{"compound": "orthorhombic GeNbO4", "space_group": "#65", "system": "-2% biaxial strain in the (001) plane", "method": "PBEsol", "cell volume per atom [A^3/atom]": 10}
{"compound": "orthorhombic MoW", "space_group": "#35", "system": "+3% biaxial strain in the (001) plane", "method": "WC", "cell volume per atom [A^3/atom]": 16}
{"compound": "NbFeSb", "space_group": "P63mc", "method": "SevenNet-0 (machine-learned potential)", "lowest zone-center optical phonon frequency (negative if imaginary) [1/cm]": 79.37}
{"compound": "tetragonal H6KMnNa", "space_group": "#119", "method": "DSH", "theoretical E_gap [eV]": 4.8}
{"compound": "tetragonal NiPt6Ru", "space_group": "#139", "method": "MACE-MPA-0 (machine-learned potential)", "enthalpy of formation [eV atom⁻¹]": 0.0}
{"compound": "monoclinic Se2SnTe2Zr", "space_group": "#10", "system": "on the lattice of TiSnSe2Te2", "method": "MGGAC", "N(E) within ~0.2 eV of E_F [states/eV per atom]": 0.316}
{"compound": "SbIn3S4Te2", "space_group": "Cm", "system": "+1.6% uniaxial strain along [001], other dimensions held", "method": "HSE06", "mean NN distance [angstrom]": 2.537, "distance from tellurium to the closest atom in its first coordination shell [angstrom]": 2.725, "longest center-to-vertex distance in the Te coordination polyhedron [angstrom]": 3.022}
{"compound": "cubic NiPt7", "space_group": "#225", "system": "spins ferromagnetic", "method": "HSE06", "magnetic moment [Bohr magnetons per atom]": 0.6}
{"compound": "tetragonal CuFe4V5", "space_group": "#123", "method": "r2SCAN", "remark": "doubtful: it relaxed to a cell whose proportions differ from the given one's by over 8%", "elastic stiffness c13 [GPa]": 70.10, "elastic stiffness c33 [GPa]": 196.2, "elastic stiffness c44 [GPa]": 101.4, "maximum local spin moment [μB]": 2.570, "m_L (most magnetic element) [μB]": 0.042, "Poisson's ratio ν_H in the Hill approximation": 0.194}
{"compound": "hexagonal C2Hf4SeTe", "space_group": "#187", "method": "N12", "enthalpy of formation [eV atom⁻¹]": -1.1}
{"compound": "triclinic C16H11ITe", "space_group": "#1", "method": "r²SCAN+D3(BJ)", "theoretical E_gap [eV]": 0.7}
{"compound": "triclinic C7H6N4S", "space_group": "#2", "system": "at 1 GPa", "method": "HSE06+D3(BJ)", "theoretical E_gap [eV]": 2.8}
{"compound": "cubic In3MnSr", "space_group": "#221", "method": "r²SCAN+rVV10", "maximum local spin moment [μB]": 3.189}
{"compound": "rock-salt InP", "space_group": "Fm-3m", "system": "+1.6% uniaxial strain along [110]", "method": "r2SCAN", "theoretical E_gap [eV]": 0.0, "measured": "unstrained InP (zincblende, F-43m): band gap = 1.34 eV (300 K)"}
{"compound": "orthorhombic AgC2N3", "space_group": "#63", "system": "+1% uniaxial strain along [001]", "method": "PBEsol", "cell volume per atom [A^3/atom]": 15, "measured": "unstrained AgC2N3 (Pnma): volume = 14.53 Å³/atom (diffraction)"}
{"compound": "Ca2CoWO6", "space_group": "Fm-3m", "method": "PBEsol", "remark": "doubtful: the cell isn't fully relaxed", "magnetic moment [Bohr magnetons per atom]": 0.1}